Computed values

W4TiSi3 (space group I4/mcm) / the RPA on formation and cohesion (on r²SCAN's orbitals) (remark: from hcp Ti) / formation energy by the RPA: -0.26 eV per atom
BeCN2 (space group Cmc21) / the RPA on formation and cohesion (on r²SCAN's orbitals) / formation energy by the RPA: -0.52 eV per atom / cohesive energy by the RPA: 5.48 eV per atom
Al2Be3C3 (space group R-3m) / the RPA on formation and cohesion (on r²SCAN's orbitals) / formation energy by the RPA: -0.28 eV per atom / cohesive energy by the RPA: 4.95 eV per atom
NiAs-type MgTe / the RPA on formation and cohesion (on r²SCAN's orbitals) / formation energy by the RPA: -1.07 eV per atom / cohesive energy by the RPA: 2.86 eV per atom [experiment: MgTe (P63mc): formation enthalpy -208 kJ/mol, or -1.08 eV/atom (powder, tabulated experimental enthalpy); MgTe (phase not stated): cohesive energy 571 kJ/mol (heats of formation)]
In4LaSr (space group Imm2) / the RPA on formation and cohesion (on r²SCAN's orbitals) (remark: from fcc In) / formation energy by the RPA: -0.51 eV per atom
Y4Rh6PtGe6 (space group Im-3m) / the RPA on formation and cohesion (on r²SCAN's orbitals) / formation energy by the RPA: -1.01 eV per atom / cohesive energy by the RPA: 5.70 eV per atom
MoWBeZnN4 (space group P3m1) / the RPA on formation and cohesion (on r²SCAN's orbitals) / formation energy by the RPA: -0.56 eV per atom / cohesive energy by the RPA: 5.33 eV per atom
CuPtHf (space group Cmcm) / the RPA on formation and cohesion (on r²SCAN's orbitals) / formation energy by the RPA: -0.78 eV per atom / cohesive energy by the RPA: 5.85 eV per atom
Cr5VTa2Ti (space group P-3m1) / the RPA on formation and cohesion (on r²SCAN's orbitals) (remark: from hcp Ti) / formation energy by the RPA: -0.14 eV per atom
B4N4Se3 (space group P2) / the RPA on formation and cohesion (on r²SCAN's orbitals) / formation energy by the RPA: -0.93 eV per atom / cohesive energy by the RPA: 5.34 eV per atom
B3AsP2 (space group Imm2) / the RPA on formation and cohesion (on r²SCAN's orbitals) / formation energy by the RPA: -0.39 eV per atom / cohesive energy by the RPA: 4.77 eV per atom
FeCoMg2LiS5 (space group P1) / the RPA on formation and cohesion (on r²SCAN's orbitals) (remark: from ferromagnetic hcp Co) / formation energy by the RPA: -1.09 eV per atom